According to DFT (PBE), NbMnSi (space group P6̄2m, #189) has a density of states within about 0.2 eV of the Fermi energy of 0.712 states/eV per atom, a spin polarization P close to the Fermi level of 34.61 % and a max. atomic spin moment ms of 0.813 Bohr magnetons.
According to DFT (PBEsol), hexagonal antiperovskite NaBa₃N has a density of states within about 0.2 eV of the Fermi energy of 0.768 states/eV per atom.
According to WC, MgCu2-type ThRu₂ (remark: doubtful: the average over energy may be far from the value at the Fermi level itself, and can even change the other way) has a density of states within about 0.2 eV of the Fermi energy of 1.228 states/eV per atom.
According to DFT (PBEsol), NbCoB (space group P-62m) has a density of states within about 0.2 eV of the Fermi energy of 0.872 states/eV per atom.
According to DFT (r2SCAN), Ir₄ZnAlB₄ (space group C2/m, #12) has a density of states within about 0.2 eV of the Fermi energy of 0.197 states/eV per atom.
According to DFT (PBEsol), CoIr₂NiSi₄ (space group Pm, #6) (-1.5% biaxial strain in the (001) plane) has a density of states within about 0.2 eV of the Fermi energy of 0.297 states/eV per atom.
At the DFT (PBE) level, TiWC (space group P3m1, #156) shows a density of states within about 0.2 eV of the Fermi energy of 0.327 states/eV per atom and an average vF of 2.186 10⁵ m/s.
According to DFT (PBEsol), VAu₄ (space group I4/m, #87) has a density of states within about 0.2 eV of the Fermi energy of 0.926 states/eV per atom, a spin polarization P close to the Fermi level of 71.89 % and a max. atomic spin moment ms of 1.676 Bohr magnetons. As measured, it has an ordered moment of 1 μB (for V, pulsed-field magnetization).
According to DFT (r2SCAN), Ti₃Nb₃SnSb (space group R3, #146) (on the lattice of Zr3Nb3SnSb) has a density of states within about 0.2 eV of the Fermi energy of 1.448 states/eV per atom.
At the DFT (PBE) level, CoZnTe₂ (space group R3m, #160) shows a density of states within about 0.2 eV of the Fermi energy of 0.605 states/eV per atom, an average vF of 3.536 10⁵ m/s, a spin polarization P close to the Fermi level of -11.72 % and a max. atomic spin moment ms of 1.433 Bohr magnetons.
At the DFT (PBE) level, TaNbP₂ (space group C2/m, #12) shows a density of states within about 0.2 eV of the Fermi energy of 0.625 states/eV per atom.
According to DFT (PBEsol), Fe4Co (space group R-3m) has a density of states within about 0.2 eV of the Fermi energy of 0.577 states/eV per atom, a spin polarization P close to the Fermi level of 4.33 % and a max. atomic spin moment ms of 2.588 Bohr magnetons.
At the DFT (LDA) level, TiSi (space group Cmmm, #65) (started as Cmmm) shows a density of states within about 0.2 eV of the Fermi energy of 0.551 states/eV per atom and an energy per atom referenced to the Pnma structure of 228.8 meV per atom.
At the r²SCAN+rVV10 level, NbTeF2 (space group P4/mmm) shows a density of states within about 0.2 eV of the Fermi energy of 0.607 states/eV per atom and an average vF of 4.390 10⁵ m/s.
At the WC level, antiperovskite Sc3BIn (space group Pm-3m) shows a density of states within about 0.2 eV of the Fermi energy of 0.954 states/eV per atom.
At the DFT (PBE) level, CdGeCO (space group R3m, #160) shows a density of states within about 0.2 eV of the Fermi energy of 0.452 states/eV per atom and an average vF of 3.120 10⁵ m/s.
At the PBE+D3(BJ) level, InSb3SeTe5 (space group Cm) (on the lattice of BiSb3SeTe5) (remark: doubtful) shows a density of states within about 0.2 eV of the Fermi energy of 0.249 states/eV per atom.
According to DFT (PBEsol), TiMoN (space group I4₁md, #109) (+1.6% biaxial strain in the (001) plane) has a density of states within about 0.2 eV of the Fermi energy of 0.828 states/eV per atom.
At the RPBE level, GeNiSi (space group F4̄3m, #216) (+2% biaxial strain in the (001) plane) shows a density of states within about 0.2 eV of the Fermi energy of 0.357 states/eV per atom, an average vF of 7.419 10⁵ m/s, an energy relative to the unstrained structure of 4.774 meV per atom and an average of the two in-plane principal stresses (tension taken as positive) of 2.586 GPa.
At the DFT (r2SCAN) level, TiTaO₄ (space group I4̄m2, #119) (at 12 GPa) shows a density of states within about 0.2 eV of the Fermi energy of 0.471 states/eV per atom.
According to DFT (PBEsol), Ba₂TiNbO₆ (space group P4/mmm, #123) (at 2.5 GPa) has a density of states within about 0.2 eV of the Fermi energy of 0.194 states/eV per atom.
According to DFT (PBE), Ti2C (space group R-3m) (-1.5% biaxial strain in the (10-10) plane, other dimensions held) has a density of states within about 0.2 eV of the Fermi energy of 0.580 states/eV per atom, an average vF of 3.052 10⁵ m/s, an energy relative to the unstrained structure of 6.207 meV per atom and an average of the two in-plane principal stresses (tension taken as positive) of -5.348 GPa.
At the revPBE level, ZnZrH₆ (space group R3̄m, #166) (at 5 GPa) (remark: doubtful) shows a density of states within about 0.2 eV of the Fermi energy of 0.048 states/eV per atom.
At the DFT (PBE) level, Pd₃Hg (space group Pm3̄m, #221) shows a density of states within about 0.2 eV of the Fermi energy of 0.974 states/eV per atom and an average vF of 3.536 10⁵ m/s.
At the DFT (r2SCAN) level, Cr₃PdN (space group Pm3̄m, #221) (remark: doubtful) shows a density of states within about 0.2 eV of the Fermi energy of 1.303 states/eV per atom.
According to DFT (PBEsol), Co2NiSi6 (space group P-3m1) (-1.5% biaxial strain in the (0001) plane, other dimensions held) has a density of states within about 0.2 eV of the Fermi energy of 0.226 states/eV per atom and an average of the two in-plane principal stresses (tension taken as positive) of -7.136 GPa.
According to r²SCAN+D4, AuGaTe₂ (space group P3m1, #156) (+2% biaxial strain in the (0001) plane) has a density of states within about 0.2 eV of the Fermi energy of 0.285 states/eV per atom.
At the DFT (PBE) level, Nb2VN3 (space group Cm) (+1% uniaxial strain along [001]) shows a density of states within about 0.2 eV of the Fermi energy of 0.154 states/eV per atom, an energy relative to the unstrained structure of 1.460 meV per atom and a uniaxial stress (tension positive) of 4.696 GPa.
At the DFT (PBE) level, VNb₂TaC₄ (space group R3m, #160) shows a density of states within about 0.2 eV of the Fermi energy of 0.405 states/eV per atom.
According to WC+SOC, face-centered cubic Ag (remark: doubtful) has a density of states within about 0.2 eV of the Fermi energy of 0.270 states/eV per atom.
According to DFT (PBEsol), NbMoN2 (space group P-3m1) (+3% biaxial strain in the (11-20) plane) has a density of states within about 0.2 eV of the Fermi energy of 0.426 states/eV per atom, an energy relative to the unstrained structure of 38.72 meV per atom and an average of the two in-plane principal stresses (tension taken as positive) of 19.71 GPa.
At the DFT (PBE) level, dhcp Pd shows a density of states within about 0.2 eV of the Fermi energy of 2.276 states/eV per atom, an average vF of 2.232 10⁵ m/s and an energy relative to fcc of 12.03 meV per atom.